Simulation summary

Crystal	Space group	Case	Method	Cell volume per atom [Å³/atom]	experimental value
FeV2Se4	I41md	-	r²SCAN	21.0	-
LiMnTaO<sub>4</sub>	#74	-	r²SCAN+U	11.6	-
scheelite-type HfSiO<sub>4</sub>	-	-	PBE0	9.7	HfSiO4 (I41/amd): volume 10.73 Å³/atom (diffraction)
Ba<sub>3</sub>Zr<sub>2</sub>O<sub>5</sub>(O<sub>2</sub>)<sub>2</sub>	#36	-	r²SCAN+rVV10	15.2	-
Sr<sub>2</sub>Fe<sub>2</sub>OSe<sub>2</sub>F<sub>2</sub>	#139	-	r²SCAN	17.2	-
LiNi<sub>4</sub>ZnGe<sub>2</sub>	#123	-	r²SCAN	11.5	-
HgSeS2	C2	-	r²SCAN+rVV10	24.2	-
WFe<sub>2</sub> Laves phase	-	-	r²SCAN	12.9	-
Cu2Mg2Se2S	P-3m1	no spin	HSEsol	17.5	-
CF	P-3m1	-	r²SCAN+rVV10	8.1	CF (I41/a): volume 12.62 Å³/atom (125 K, diffraction)
Ba2ZrMoO6	P42/mmc	-	r²SCAN+U	14.2	-
YRhGe<sub>3</sub>	#107	-	r²SCAN	18.9	-